DFT results

We ran LDA on YPb2NbO6 in C2/m and found that its volume per atom is 14 Å³/atom.
We ran WC on ordered AlP0.25As0.75 in Amm2 (under an applied pressure of 6 GPa) and found that its volume per atom is 21 Å³/atom.
We ran r2SCAN on ZrSnO4 in Cmmm and found that its volume per atom is 13 Å³/atom.
We ran r2SCAN+rVV10 on TaH in Cccm and found that its volume per atom is 10 Å³/atom.
We ran r2SCAN on MnAg2AuS4 in I-42m (+1% biaxial strain in the (001) plane) and found that its volume per atom is 22 Å³/atom.
We ran optPBE-vdW on BeHg2Se3 in Cmc2_1 and found that its volume per atom is 26 Å³/atom.
We ran r2SCAN on In5N2PAs2 in Imm2 and found that its volume per atom is 22 Å³/atom.
When MgZn2Se3 in Cmc2_1 is calculated with r2SCAN, the volume per atom is 24 Å³/atom.
We ran TM on alpha-tin in Fd-3m and found that its volume per atom is 34 Å³/atom. Experiment gives it a volume of 34.19 Å³/atom (diffraction).
We ran vdW-DF-cx on CuPtB2 in I-4m2 (at 4.5 GPa) and found that its volume per atom is 12 Å³/atom.
When ordered HgSe0.75S0.25 in P-43m is calculated with PET-OMat-S (machine-learned potential), the volume per atom is 30 Å³/atom.
We ran PET-MAD-S 1.6+D3(BJ) (machine-learned potential) on TiSn3S3Se5 in P3m1 and found that its volume per atom is 24 Å³/atom.
When ordered In0.5Ga0.5P0.75As0.25 in Cmm2 is calculated with r2SCAN+rVV10, the volume per atom is 23 Å³/atom.
We ran PBEsol on ordered Ga0.25Al0.75As0.25Sb0.75 in P3m1 and found that its volume per atom is 28 Å³/atom.
We ran PBEsol on Ni2Co3 in R-3m and found that its volume per atom is 10 Å³/atom.
When ordered Ga0.5Al0.5As in P3m1 is calculated with PBEsol+D3(BJ), the volume per atom is 22 Å³/atom.
When PdGaO2 in P6_3/mmc is calculated with optPBE-vdW, the volume per atom is 12 Å³/atom.
When ordered FeAl1.5Ga0.5 in C2 is calculated with CHGNet 0.3.0 (machine-learned potential), the volume per atom is 13 Å³/atom.
We ran LDA on AgLi2LaP2 in P-3m1 and found that its volume per atom is 17 Å³/atom.
We ran LDA on Si2SSe3 in Cm and found that its volume per atom is 26 Å³/atom.
We ran PBEsol on MnCo2Ge in Fm-3m (under an applied pressure of 2.5 GPa) and found that its volume per atom is 11 Å³/atom.
We ran PET-OMat-S (machine-learned potential) on Hf3N in P6_322 and found that its volume per atom is 17 Å³/atom.
When half-Heusler MnCoTe (uniaxial [111] strain of +1.5%) is calculated with rMS-RPBEl, the volume per atom is 17 Å³/atom.
When Al5PAs2Sb2 in Imm2 is calculated with PET-OMat-S (machine-learned potential), the volume per atom is 25 Å³/atom.